Computed values

B2AsSb (space group R3m, #160), -0.75% uniaxial strain along [0001] by PBEsol on HSE06 bands+SOC -> electron mobility (directional average, 300 K) 628.7 cm2/V·s, μn (∥ stress, 300 K) 581.8 cm2/V·s, mean transverse electron mobility (⊥ to the loading axis, 300 K) 652.1 cm2/V·s, directionally averaged hole mobility at 300 K 2917 cm2/V·s, 300 K mobility of holes in the loading direction 1189 cm2/V·s, average hole mobility perpendicular to the stress at 300 K 3782 cm2/V·s
GaInN2 (space group P-4m2) by PBEsol on HSE06 bands+SOC -> electron mobility (directional average, 300 K) 2905 cm2/V·s, electron mobility perpendicular to the c axis at 300 K 3013 cm2/V·s, μe,∥c (300 K) 2689 cm2/V·s, directionally averaged hole mobility at 300 K 121.4 cm2/V·s, hole mobility within the (001) plane at 300 K 129.2 cm2/V·s, hole mobility along the c axis at 300 K 105.8 cm2/V·s
AlBNP (space group R3m, #160), +3% shear strain between [1-100] and [0001] by PBEsol on HSE06 bands+SOC -> electron mobility (directional average, 300 K) 551.5 cm2/V·s
cubic sodium monosulfide by PBEsol on HSE06 bands+SOC -> electron mobility (directional average, 300 K) 85.52 cm2/V·s, electron mobility (strain-plane average, 300 K) 85.52 cm2/V·s, electron drift mobility at 300 K, perpendicular to the strain plane 85.52 cm2/V·s
AgPN2 (space group I-42d, #122) by PBEsol on HSE06 bands+SOC -> electron mobility (directional average, 300 K) 231.1 cm2/V·s, electron mobility perpendicular to the c axis at 300 K 242.5 cm2/V·s, μe,∥c (300 K) 208.2 cm2/V·s, directionally averaged hole mobility at 300 K 37.39 cm2/V·s, hole mobility within the (001) plane at 300 K 36.80 cm2/V·s, hole mobility along the c axis at 300 K 38.56 cm2/V·s
zinc-blende GaAs (space group F-43m) by PBEsol on HSE06 bands+SOC -> electron mobility (directional average, 300 K) 9181 cm2/V·s, electron mobility (strain-plane average, 300 K) 9181 cm2/V·s, electron drift mobility at 300 K, perpendicular to the strain plane 9181 cm2/V·s, directionally averaged hole mobility at 300 K 400.4 cm2/V·s, average hole mobility in the strained plane at 300 K 400.4 cm2/V·s, p-type carrier mobility at 300 K, perpendicular to the plane of applied strain 400.4 cm2/V·s; vs experiment: electron mobility 8000 cm²/(V s) (295 K, Hall mobility), hole mobility 400 cm²/(V s) (bulk)
gallium(III) antimonide-I, +1% biaxial strain in the (001) plane by PBEsol on HSE06 bands+SOC -> electron mobility (directional average, 300 K) 41830 cm2/V·s, electron mobility (strain-plane average, 300 K) 40490 cm2/V·s, electron drift mobility at 300 K, perpendicular to the strain plane 44500 cm2/V·s, directionally averaged hole mobility at 300 K 1698 cm2/V·s, average hole mobility in the strained plane at 300 K 1267 cm2/V·s, p-type carrier mobility at 300 K, perpendicular to the plane of applied strain 2559 cm2/V·s; vs experiment: unstrained GaSb (F-43m): electron mobility 0.5 m²/(V s) (300 K, pure); unstrained GaSb (zincblende, F-43m): hole mobility 1000 cm²/(V s)
boron nitride (space group F-43m, #216), -1.5% biaxial strain in the (001) plane by PBEsol on HSE06 bands+SOC -> electron mobility (directional average, 300 K) 1407 cm2/V·s, electron mobility (strain-plane average, 300 K) 1207 cm2/V·s, electron drift mobility at 300 K, perpendicular to the strain plane 1806 cm2/V·s, directionally averaged hole mobility at 300 K 577.0 cm2/V·s, average hole mobility in the strained plane at 300 K 544.1 cm2/V·s; vs experiment: BN (cubic, F-43m): hole mobility 500 cm²/(V s) (300 K, p-type, acceptor concentration 5e18 cm-3); unstrained BN (cubic, F-43m): electron mobility 200 cm²/(V s) (300 K)
YGaN2 (space group P-4m2, #115), -2% biaxial strain in the (001) plane by PBEsol on HSE06 bands+SOC (remark: doubtful) -> electron mobility (directional average, 300 K) 383.5 cm2/V·s, electron mobility (strain-plane average, 300 K) 361.4 cm2/V·s, electron drift mobility at 300 K, perpendicular to the strain plane 427.5 cm2/V·s, directionally averaged hole mobility at 300 K 37.88 cm2/V·s, average hole mobility in the strained plane at 300 K 25.67 cm2/V·s, p-type carrier mobility at 300 K, perpendicular to the plane of applied strain 62.31 cm2/V·s
CaGaSiH (space group P3m1) by PBEsol on HSE06 bands+SOC -> electron mobility (directional average, 300 K) 292.0 cm2/V·s, electron mobility perpendicular to the c axis at 300 K 355.0 cm2/V·s, μe,∥c (300 K) 165.9 cm2/V·s, directionally averaged hole mobility at 300 K 414.3 cm2/V·s, hole mobility within the (001) plane at 300 K 459.6 cm2/V·s, hole mobility along the c axis at 300 K 323.8 cm2/V·s
ScGaN2 (space group R-3m, #166) by PBEsol on HSE06 bands+SOC (remark: doubtful) -> electron mobility (directional average, 300 K) 274.7 cm2/V·s, electron mobility perpendicular to the c axis at 300 K 266.1 cm2/V·s, μe,∥c (300 K) 291.8 cm2/V·s, directionally averaged hole mobility at 300 K 115.9 cm2/V·s, hole mobility within the (001) plane at 300 K 53.60 cm2/V·s, hole mobility along the c axis at 300 K 240.5 cm2/V·s
NaInO2 (space group R-3m), +3.6% biaxial strain in the (0001) plane by PBEsol on HSE06 bands+SOC -> electron mobility (directional average, 300 K) 176.1 cm2/V·s, electron mobility (strain-plane average, 300 K) 195.8 cm2/V·s, electron drift mobility at 300 K, perpendicular to the strain plane 136.7 cm2/V·s
antifluorite Na2Se (space group Fm-3m), -2% biaxial strain in the (110) plane by PBEsol on HSE06 bands+SOC -> electron mobility (directional average, 300 K) 108.2 cm2/V·s, electron mobility (strain-plane average, 300 K) 108.8 cm2/V·s, electron drift mobility at 300 K, perpendicular to the strain plane 106.8 cm2/V·s
Mg3ZnO4 (space group I4/mmm), +2.4% biaxial strain in the (001) plane by PBEsol on HSE06 bands+SOC -> electron mobility (directional average, 300 K) 209.7 cm2/V·s, electron mobility (strain-plane average, 300 K) 211.9 cm2/V·s, electron drift mobility at 300 K, perpendicular to the strain plane 205.3 cm2/V·s
2H-SiC (space group P63mc) by PBEsol on HSE06 bands+SOC -> electron mobility (directional average, 300 K) 1577 cm2/V·s, electron mobility perpendicular to the c axis at 300 K 1305 cm2/V·s, μe,∥c (300 K) 2121 cm2/V·s, directionally averaged hole mobility at 300 K 133.2 cm2/V·s, hole mobility within the (001) plane at 300 K 140.0 cm2/V·s, hole mobility along the c axis at 300 K 119.5 cm2/V·s; vs experiment: SiC (4H): hole mobility 120 cm²/(V s) (300 K, bulk); SiC (4H, P63mc): electron mobility 0.1 m²/(V s) (along c), hole mobility 120 cm²/(V s) (in the basal plane, 298 K), hole mobility 120 cm²/(V s) (along c, 298 K); SiC (6H, P63mc): electron mobility 400 cm²/(V s) (in the basal plane); SiC (hexagonal polytype, listed as wurtzite, P63mc): electron mobility 400 cm²/(V s) (300 K)
AlBN2 (space group R3m, #160), +1.5% biaxial strain in the (0001) plane by PBEsol on HSE06 bands+SOC -> electron mobility (directional average, 300 K) 194.3 cm2/V·s, electron mobility (strain-plane average, 300 K) 168.2 cm2/V·s, electron drift mobility at 300 K, perpendicular to the strain plane 246.5 cm2/V·s